DFT results

Within PET-OMat-S (machine-learned potential), Hf₂Pd₃Ag [P4mm, #99] (-0.5% uniaxial strain parallel to [001]) is found to have an energy relative to the unstrained cell of 0.215 meV/atom and a uniaxial stress, positive in tension of -0.815 GPa.
Pt₂S₂SeTe [Pm, #6] ([010], [100] shear strain component = +2.25%) was studied in rVV10, where its lowest optical phonon at the zone centre (negative if imaginary) equals 91.97 cm⁻¹.
Na₂YScSe₂S₂ [P2/m, #10] was studied in WC, where its calculated band gap equals 1.60 eV.
In5AlP4As2 [P3m1] (on the lattice of In5AlP4Sb2) was studied in HSE12s, where its calculated band gap equals 0.65 eV.
Within HSE06, Na₂CrSnI₆ [R3, #146] is found to have a calculated band gap of 0.00 eV.
ordered InP₀.₇₅Sb₀.₂₅ [R3m, #160] was studied in PET-OMat-S (machine-learned potential) (remark: without LO-TO splitting), where its top optical phonon equals 303 cm⁻¹.
Hf5Au [Cmmm] was studied in r2SCAN, where its lowest optical phonon at the zone centre (negative if imaginary) equals 64.51 cm⁻¹.
Ca2TeF2 [Fmmm] was studied in PET-MAD-S 1.6+D3(BJ) (machine-learned potential), where its volume equals 19.3 Å³ per atom.
rocksalt zirconium nitride [Fm-3m, #225] (-1.6% equibiaxial strain in (110)) was studied in HSE06, where its density of states within about 0.2 eV of the Fermi level equals 0.279 states/eV per atom and its mean Fermi velocity equals 11.73 10⁵ m/s.
Ba₂H₃Br [P-3m1, #164] ([11-20], [1-100] shear strain component = +1.5%) was studied in PBEsol (remark: without LO-TO splitting), where its top optical phonon equals 903 cm⁻¹.
Within PBEsol, silver gallium selenide (AgGaSe₂) [Pmn2₁, #31] is found to have an energy of formation of -0.34 eV per atom. Experimentally, AgGaSe2 (I-42d) has a formation enthalpy of -239.4 kJ/mol (298 K, EMF).
Within r2SCAN, yttrium(III) selenide (Y₂Se₃) [R-3c, #167] (remark: without LO-TO splitting) is found to have a top optical phonon of 202 cm⁻¹.
Within PBEsol, Lu₃HfPd₄ [Cm, #8] (+0.8% uniaxial strain parallel to [001]) is found to have a lowest optical phonon at the zone centre (negative if imaginary) of 24.19 cm⁻¹.
Within Stillinger-Weber (force field), ordered CdS₀.₄Se₀.₆ [R3m, #160] (-1% equibiaxial strain in (0001)) (remark: without LO-TO splitting) is found to have a top optical phonon of 372 cm⁻¹.
Within r2SCAN, ordered MgSe₀.₅Te₀.₅ [R3m, #160] is found to have an energy of formation of -1.24 eV per atom.
HfAg [P4/nmm] was studied in PET-OMAD-S (machine-learned potential), where its volume equals 18.8 Å³ per atom.
Ca₂PtSn [P4/mmm, #123] was studied in HSE06, where its calculated band gap equals 0.00 eV.
Within r2SCAN, NaLiMgCl₄ [P2/m, #10] is found to have a mean distance from Li to its 6 nearest neighbours of 2.575 Å and a mean distance from Na to its 6 nearest neighbours of 2.780 Å.
SrMg₂N₂ [P-3m1, #164] (uniaxial strain ∥ [1-100]: +1.5%, transverse dimensions constant) was studied in HSE06, where its calculated band gap equals 2.78 eV.
Within r2SCAN, RhRuAl₂ [Fm-3m, #225] (remark: without LO-TO splitting) is found to have a top optical phonon of 346 cm⁻¹.
VSSe [P3m1] (on the lattice of HfSSe) was studied in PBEsol+DMFT, where its largest lasting moment of a d shell in the paramagnet equals 0.806 μB, its largest instantaneous moment of a d shell equals 1.939 μB and its mass enhancement of the quasiparticles equals 1.816.
Within PBEsol, Rh [Fm-3m] is found to have a density of states within about 0.2 eV of the Fermi level of 1.267 states/eV per atom, a mean Fermi velocity of 6.235 10⁵ m/s, a shear modulus (Hill average) of 176.0 GPa, a Young's modulus (Hill average) of 441.0 GPa, an elastic constant C11 of 473.1 GPa and an elastic constant C12 of 209.4 GPa. When it is measured, the shear modulus is 154.2 GPa (single crystal, Voigt average of elastic constants measured at room temperature), the Young's modulus is 386 GPa (293 K, 99% purity), the C11 is 413 GPa (single crystal) and the C12 is 193.5 GPa (single crystal, 300 K).
Within r2SCAN50+SOC, MgLu2SiO6 [R-3] is found to have a calculated band gap of 10.51 eV.
Within HSE06, platinum(II) sulfide (PtS) [P4₂/mmc, #131] (-0.5% uniaxial strain parallel to [100]) is found to have a lowest optical phonon at the zone centre (negative if imaginary) of 112.8 cm⁻¹.
Ta₂BeNb₃ [R-3m, #166] was studied in HSE06, where its calculated band gap equals 0.00 eV.
Within PET-OMat-S (machine-learned potential), Pd4Sn [Cmmm] (remark: without LO-TO splitting) is found to have a top optical phonon of 199 cm⁻¹.
Within PET-MAD-S 1.6 (machine-learned potential), SiGe5P8 [Cc] is found to have a lowest optical phonon at the zone centre (negative if imaginary) of 60.26 cm⁻¹.
W₂Mo₂GeSi₇ [P4mm, #99] was studied in PBEsol, where its energy of formation equals -0.47 eV per atom.
Within r2SCAN+D4, Cs₂SiAsP [Ima2, #46] (remark: doubtful: it includes the strain energy of another functional's geometry) is found to have an energy of formation of -0.60 eV per atom.
Within r2SCAN, VCr3 [Fm-3m] is found to have a bulk modulus of 264 GPa.
Within r2SCAN, LuZnPO [R-3m, #166] (-0.8% uniaxial strain parallel to [1-100]) is found to have a lowest optical phonon at the zone centre (negative if imaginary) of 81.42 cm⁻¹, a mean electronic relative permittivity of 7.780 and a long-wavelength refractive index (mean over directions) of 2.789.
Ba₂SrSO₆ [Fm-3m, #225] was studied in HSE06, where its lowest optical phonon at the zone centre (negative if imaginary) equals 114.0 cm⁻¹.